Simulation summary

r2SCAN meta-GGA gives Li2ZnGe3 (P3m1) a formation energy of -0.22 eV per atom.
r2SCAN meta-GGA gives Li3MgZn4 (I-42d, #122) a net magnetic moment of 0.00 μB per atom.
HSE06 hybrid DFT gives Rb3LuI6 (C2) a theoretical least direct gap of 4.89 eV.
HSE06 hybrid DFT gives cubic rubidium hexafluorogermanate (Fm-3m, #225) a net magnetic moment of 0.00 μB per atom.
DFT-LDA gives GaAlSb2 (P-4m2) a net magnetic moment of 0.00 μB per atom.
r2SCAN meta-GGA predicts that NiFeTe2 (P-3m1) has a volume of 20.2 Å³ per atom.
DFT (PBE) gives LaHgTl (P63mc, #186) a net magnetic moment of 0.00 μB per atom.
r²SCAN+rVV10 predicts that magnesium hafnate (MgHfO3) (R-3, #148) has a density of 7.33 g/cm³, an energy above competing phases of 65 meV/atom and a cohesive energy of 6.87 eV/atom.
r²SCAN+rVV10 gives Bi3O4Cl (P4/mmm, #123) a theoretical band gap of 1.21 eV. In experiments on Bi3O4Cl (phase not stated), the band gap is 2.8 eV.
r2SCAN meta-GGA gives MnCo4P (R3m) a largest atomic moment of 3.69 μB, a magnetisation of 1.71 T, a size of the spin polarisation at Fermi level of 15 % and a lead of parallel spins over the best other order of 61.7 meV per magnetic atom.
r2SCAN meta-GGA gives Y4Ag4O9 (Cm) a volume of 15.5 Å³ per atom.
DFT (PBEsol) gives Cs2NaGaF6 (Fm-3m, #225) a density of 4.83 g/cm³.
DFT (PBE) predicts that ScB2C2 (Pbam, #55) has a density of 3.25 g/cm³, an energy above competing phases of 43 meV/atom, a cohesive energy of 6.93 eV/atom and a states at Fermi level of 0.20 per eV per atom. Experimentally, it has a density of 3.35 g/cm³ (from unit cell).
DFT (PBE) gives SrIr2B2 (I4/mmm, #139) a net magnetic moment of 0.00 μB per atom.
r²SCAN+rVV10 predicts that Ta3Co2B3Te (C2/m, #12) has a density of 11.35 g/cm³, an energy above competing phases of 121 meV/atom, a cohesive energy of 6.79 eV/atom and a states at Fermi level of 0.48 per eV per atom.
DFT (PBE) gives Cs2Na2Te (P63/mmc, #194) a net magnetic moment of 0.00 μB per atom.
HSE06+D3 gives Cu2ZrF6 (P-31m, #162) a theoretical band gap of 3.12 eV.
r²SCAN+D4 predicts that I2O5 (Pc) has a theoretical band gap of 3.54 eV.
r²SCAN+rVV10 predicts that MnCr2O6 (P42/mnm) has a density of 5.07 g/cm³, a cohesive energy of 5.29 eV/atom and a states at Fermi level of 0.127 per eV per atom.
r2SCAN meta-GGA predicts that cesium hexafluoroarsenate (CsAsF6) (F-43m, #216) has a net magnetic moment of 0.00 μB per atom.
HSE06 hybrid DFT predicts that Mn2O3 (C2/c) has a volume of 10.4 Å³ per atom. Experimentally, Mn2O3 (Ia-3) has a volume of 10.43 Å³/atom (diffraction).
r²SCAN+rVV10 gives Sr2BiTaO6 (P21/c, #14) a volume of 14.6 Å³ per atom.
r²SCAN+U+rVV10 gives orthorhombic cobalt hydroxide fluoride a largest atomic moment of 2.62 μB, a magnetisation of 0.00 T and a lead of parallel spins over the best other order of -8 meV per magnetic atom.
r2SCAN meta-GGA predicts that CaLa4MgAg4 (P4/m, #83) has a net magnetic moment of 0.00 μB per atom.
r2SCAN meta-GGA gives Ba3RuON4 (I4/mcm, #140) a volume of 18.1 Å³ per atom.
r²SCAN+rVV10 gives CsMgAlCl6 (F-43m, #216) a volume of 25.7 Å³ per atom.
DD-r²SCANH with spin-orbit coupling predicts that Sr3SnTeS7 (P63, #173) has a theoretical band gap of 4.02 eV.
r2SCAN meta-GGA predicts that Sr3Zn2Ga4 (P-62m, #189) has a formation energy of -0.46 eV per atom.
r²SCAN+rVV10 gives Rb3Ca2MgBi3 (Cmme, #67) a net magnetic moment of 0.00 μB per atom.
r2SCAN meta-GGA predicts that La3Lu5O12 (Pm, #6) has a net magnetic moment of 0.00 μB per atom.
r²SCAN+U+rVV10 gives Zn2MnI6 (P2/c, #13) a density of 4.75 g/cm³ and an energy above competing phases of 34 meV/atom.
r²SCAN+rVV10 predicts that half-Heusler LiMgSb has a shear modulus of 10 GPa and a Young's modulus of 28 GPa.